According to PET-MAD-S 1.6 (machine-learned potential), Cs2TeI6 (Fm-3m) has an average volume per atom of 46 Å^3/atom. At the DFT-r2SCAN level, Ca2AgAlTe4 (I-42m) shows an average volume per atom of 37 Å^3/atom. At the DFT-r2SCAN level, HfRuCoGa (F4̄3m, #216) shows an average volume per atom of 14 Å^3/atom. According to OFR2, Mg₃YZn₄ (P4/mmm, #123) has an average volume per atom of 18 Å^3/atom. According to MS0, NaK₂Cl₃ (I4/mmm, #139) has an average volume per atom of 28 Å^3/atom. According to PBEsol+D3(BJ), BaO₂ (Immm, #71) has an average volume per atom of 17 Å^3/atom. Experiment gives BaO2 (I4/mmm) a volume of 16.33 Å³/atom (diffraction). At the DFT-PBEsol level, CaSiO₂S (P4mm, #99) shows an average volume per atom of 13 Å^3/atom. At the mBEEF level, LaAuSeTe (R3̄m, #166) shows an average volume per atom of 32 Å^3/atom. At the DFT-HSE06 level, Na₂HgGeTeSSe₂ (P1, #1) shows an average volume per atom of 28 Å^3/atom. At the revTPSS level, LaGaSi (P6̄m2, #187) shows an average volume per atom of 22 Å^3/atom. According to PET-OMAD-S (machine-learned potential), B₃PAsSb (Cm, #8) (uniaxial [100] strain of +1.6%) has an average volume per atom of 14 Å^3/atom. According to DFT-r2SCAN, SnSi₄C₅ (R3m, #160) has an average volume per atom of 11 Å^3/atom. At the r2SCAN+D3(BJ)-ATM level, SiS₂ (P3₂21, #154) (P = 1.5 GPa) shows an average volume per atom of 20 Å^3/atom. Experiment gives SiS2 (I-42d) at ambient pressure a volume of 21.34 Å³/atom (diffraction). According to MACE-MPA-0 (machine-learned potential), AgCuHgSnS4 (I-4) (+1% biaxial strain in the (100) plane) has an average volume per atom of 24 Å^3/atom. According to SevenNet-0 (machine-learned potential), Cd₂Mg₂HgZnS₆ (Cm, #8) has an average volume per atom of 24 Å^3/atom. At the DFT-PBEsol level, rock-salt PbSe (Fm-3m) shows an average volume per atom of 28 Å^3/atom. In experiments on it, the volume is 28.67 Å³/atom (298 K, diffraction). At the PBEsol+D3(BJ) level, NaLiH₄O₂BrI (Pm, #6) shows an average volume per atom of 14 Å^3/atom. At the DFT-HSE06 level, FeIr₃ (P4/mmm, #123) shows an average volume per atom of 14 Å^3/atom. At the DFT-PBEsol level, alpha-SnS (Pnma, #62) (remark: doubtful: it relaxed to a cell whose proportions differ from the given one's by over 8%) shows an average volume per atom of 23 Å^3/atom. Experimentally, it has a volume of 24.19 Å³/atom (diffraction). According to PET-OMAD-S (machine-learned potential), TiAuZnSi (Pmmm, #47) has an average volume per atom of 15 Å^3/atom. At the DFT-r2SCAN level, K2TaSCl5 (I4mm) shows an average volume per atom of 27 Å^3/atom. At the HSEsol level, Ba₂V₃O₉ (P2₁, #4) (uniaxial [001] strain of +1.5%) shows an average volume per atom of 15 Å^3/atom. As measured, unstrained Ba2V3O9 (P21) has a volume of 14.70 Å³/atom (diffraction). According to DFT-HSE06, Zr₄NiRu (I422, #97) has an average volume per atom of 19 Å^3/atom. According to DFT-PBEsol, SrPb₂SiCl₂ (C2/m, #12) (remark: doubtful: it relaxed to a cell whose proportions differ from the given one's by over 8%) has an average volume per atom of 30 Å^3/atom. According to DFT-PBEsol, Sn₃Sb₂Se₆ (P3̄1m, #162) has an average volume per atom of 28 Å^3/atom. At the PBE0 level, Ga₄InN₅ (Immm, #71) shows an average volume per atom of 10 Å^3/atom. At the vdW-DF2 level, NiCu (P6̄m2, #187) shows an average volume per atom of 12 Å^3/atom. At the r2SCAN+D3(BJ) level, GeS₂ (P4₂/nmc, #137) shows an average volume per atom of 22 Å^3/atom. Experimentally, GeS2 (I-42d) has a volume of 22.88 Å³/atom (diffraction). According to PET-OMat-S (machine-learned potential), Ga₅P₂As₃ (I4̄m2, #119) has an average volume per atom of 23 Å^3/atom. According to PET-OMAD-S (machine-learned potential), LiSrP (Cmcm, #63) has an average volume per atom of 22 Å^3/atom. At the PET-OMat-S (machine-learned potential) level, MoC (P21/m) shows an average volume per atom of 11 Å^3/atom. According to DFT-PBEsol, Y₂ScInN₄ (Cmmm, #65) has an average volume per atom of 13 Å^3/atom.